Simulation summary

compound, space group, functional, result, experimental value
AgCdCuS4Si, Pc, HSE06+D3, computed band gap 2.4 eV, -
rock-salt MnTe, Fm-3m, DFT-r2SCAN, modulus of rigidity (G) 34 GPa; modulus of elasticity 84 GPa, "MnTe (F-43m): Young's modulus = 34 GPa (film, nanoindentation on the)"
chalcopyrite InLiTe2, -, DFT-HSE06, volume per atom 33 Å3/atom, -
stoiberite (Cu5O10V2), -, r2SCAN+U, modulus of rigidity (G) 38 GPa; modulus of elasticity 91 GPa, -